Calculated properties

## beta-MgMoO4
SCAN results
computed maximum gap around the Fermi energy: 3.990 eV
computed E_LUMO − E_HOMO: 3.990 eV
experiment: band gap = 4.97 eV (single crystal, optical absorption edge)